| Formula | Symmetry | System | Method | Remark | Volume [Å³ per atom] | expt. |
|---|---|---|---|---|---|---|
| Ag₃Mn | I4/mmm, #139 | - | PBEsol | not the ground state | 16.2 | - |
| Ba₄NbNiO₈ | Cmmm, #65 | - | SevenNet-0 (machine-learned potential) | - | 16.4 | - |
| C₆H₆N₂O₄S | Cc, #9 | at 1.5 gigapascals | r²SCAN+D3(BJ) | - | 9.3 | C6H6N2O4S (Cc) at ambient pressure: volume 10.65 Å³/atom (291 K, diffraction) |
| MnO₈Rh₂S | P2/m, #10 | - | PBEsol | doubtful | 9.3 | - |
| Ca2IrPdZn | Imm2 | - | r2SCAN | - | 20.7 | - |
| Cu | Fm3̄m, #225 | - | HSE06 | - | 11.9 | volume 11.83 Å³/atom (diffraction) |
| GeO₄Ru | Cmmm, #65 | - | BEEF-vdW | - | 10.5 | - |
| NbO | Pm3̄m, #221 | - | PET-OMAD-S (machine-learned potential) | - | 12.3 | volume 12.44 Å³/atom (diffraction) |
| GeLiNbRu | F4̄3m, #216 | - | r²SCANh | - | 14.0 | - |
| Hf8Cr | I4/mmm | - | PET-OMat-S (machine-learned potential) | - | 21.2 | - |
| GaHf₄N₂Sc | P6̄m2, #187 | +2% [11̄00] uniaxial strain | PBEsol | - | 16.3 | - |
| C₄SiTa₂Ti | P3m1, #156 | biaxial ε∥ = -1%, (101̄0) plane | PBEsol | - | 12.6 | - |
| CdHgSeTe | Pmn2₁, #31 | - | SevenNet-l3i5 (machine-learned potential) | - | 33.4 | - |
| GeBi2S2Te2 | Pmm2 | - | HSE06 | - | 31.0 | - |
| H₆Rb₃Tc | Fm3̄m, #225 | - | AM05 | - | 17.7 | - |
| ordered Sn₀.₅Ge₀.₅Te | P4/mmm, #123 | - | r2SCAN | - | 29.5 | - |